{"compound": "trigonal Cd6S3SeTe2", "space_group": "P3m1", "system": "+3% isotropic strain within the (0001) plane", "method": "GGA-PBE", "unit-cell parameter a [Å]": 4.519, "lattice parameter c [Å]": 21.01, "D_calc [g/cm³]": 4.939, "mean nearest-neighbour distance [Å]": 2.653, "shortest Cd–X distance (X in the first shell) [Å]": 2.572, "d_max from Cd to its first coordination shell [Å]": 2.875}
{"compound": "ordered W0.5Mo0.5S2", "system": "atomically thin sheet, +1.5% equibiaxial in-plane strain", "method": "GGA-PBE", "conduction band minimum below the vacuum level [eV]": 4.3}
{"compound": "trigonal ordered MoS0.5Se1.5", "space_group": "P3m1", "method": "GGA-PBE", "remark": "doubtful: it includes the strain energy of another functional's geometry", "ΔHf [eV/atom]": -0.7}
{"compound": "trigonal SnVSe4", "space_group": "P3m1", "method": "LDA", "magnetization M [Bohr magnetons per atom]": 0.2}
{"compound": "hexagonal In3Co", "space_group": "P63/mmc", "method": "GGA-PBE", "remark": "doubtful: it includes the strain energy of another functional's geometry", "ΔHf [eV/atom]": 0.3}
{"compound": "tetragonal lithium calcium silicate", "space_group": "I-42m", "method": "GGA-PBE", "directionally averaged hole effective mass (harmonic mean) [m_0]": 2.226}
{"compound": "LiRhAl2", "space_group": "Fm-3m", "method": "r²SCAN", "minimum optical phonon frequency ω_min at the Γ point (imaginary modes negative) [1/cm]": 211.8}
{"compound": "delta-niobium nitride", "method": "GGA-PBE", "DOS near EF (about ±0.2 eV) [states/eV per atom]": 0.501, "total energy with respect to the I41md structure [meV per atom]": 148.0}
{"compound": "orthorhombic Sn3Co2Fe", "space_group": "Cmmm", "system": "+1% uniaxial deformation along [100]", "method": "GGA-PBEsol", "unit-cell parameter a [Å]": 5.305, "cell parameter along the b axis [Å]": 8.924, "lattice parameter c [Å]": 4.229, "D_calc [g/cm³]": 8.788, "mean nearest-neighbour distance [Å]": 2.596, "shortest Fe–X distance (X in the first shell) [Å]": 2.595}
{"compound": "monoclinic ordered Ge0.5Sn0.5O2", "space_group": "P21/c", "system": "+1.6% isotropic strain within the (001) plane", "method": "HSE06@PBE", "calculated direct gap Eg,dir [eV]": 2.319}
{"compound": "Ga4NAsSb2", "space_group": "R3m", "method": "LDA", "volume [Å³ per atom]": 22}
{"compound": "Ta2PdS3Se3", "system": "atomically thin sheet, +2.4% in-plane uniaxial strain perpendicular to the shortest lattice vector", "method": "GGA-PBEsol", "DOS near EF (about ±0.2 eV) [states/eV per atom]": 0.132}
{"compound": "rhombohedral Ru4Mn2MoZr", "space_group": "R-3m", "system": "+0.75% isotropic strain within the (0001) plane", "method": "LDA", "DOS near EF (about ±0.2 eV) [states/eV per atom]": 0.777, "spin polarisation in the vicinity of the Fermi level [%]": 52.57, "largest single-site spin moment (m_max) [μ_B]": 3.212}
{"compound": "monoclinic GaAl2In2Y3N8", "space_group": "Cm", "system": "+2.4% uniaxial deformation along [100]", "method": "r²SCAN", "remark": "doubtful", "directionally averaged hole effective mass (harmonic mean) [m_0]": 0.703}
{"compound": "cubic nickel selenide", "space_group": "F-43m", "method": "GGA-PBEsol", "volume [Å³ per atom]": 18, "observed": "NiSe (P63/mmc): volume = 15.51 Å³/atom (diffraction)"}
{"compound": "tungsten disulfide", "system": "atomically thin sheet", "method": "LDA", "ionization energy [eV]": 5.9}
{"compound": "tetragonal SnPb3Te4", "space_group": "P4/mmm", "method": "AM05", "directionally averaged hole effective mass (harmonic mean) [m_0]": 0.070}
{"compound": "orthorhombic ZrCoH3", "space_group": "Cmcm", "system": "ferromagnetic order", "method": "vdW-DF2", "DOS near EF (about ±0.2 eV) [states/eV per atom]": 0.330, "spin polarisation in the vicinity of the Fermi level [%]": -9.04}
{"compound": "indium antimonide", "method": "SCAN", "remark": "doubtful: it includes the strain energy of another functional's geometry", "ΔHf [eV/atom]": -0.2, "observed": "formation enthalpy = -30.5 kJ/mol (zincblende, 300 K)"}
{"compound": "GeBi2S2Te2", "system": "atomically thin sheet, +0.5% equibiaxial in-plane strain", "method": "PBE+SOC", "calculated energy gap [eV]": 0.0}
{"compound": "monoclinic ordered SnSe0.2Te0.8", "space_group": "C2/m", "method": "GGA-PBE", "unit-cell parameter a [Å]": 14.82, "cell parameter along the b axis [Å]": 4.475, "lattice parameter c [Å]": 10.95, "D_calc [g/cm³]": 6.212, "mean nearest-neighbour distance [Å]": 3.120, "β (conventional cell) [deg]": 119.5}
{"compound": "hcp Ni", "space_group": "P63/mmc", "method": "GGA-PBE", "remark": "without LO-TO splitting", "highest optical phonon frequency at Γ [1/cm]": 283}
{"compound": "hexagonal calcium selenate", "space_group": "P6222", "method": "GGA-PBEsol", "calculated direct gap Eg,dir [eV]": 3.844}
{"compound": "hexagonal SbMnO3", "space_group": "P63/mmc", "method": "GGA-PBE", "DOS near EF (about ±0.2 eV) [states/eV per atom]": 0.107, "spin polarisation in the vicinity of the Fermi level [%]": 86.81, "largest single-site spin moment (m_max) [μ_B]": 3.918}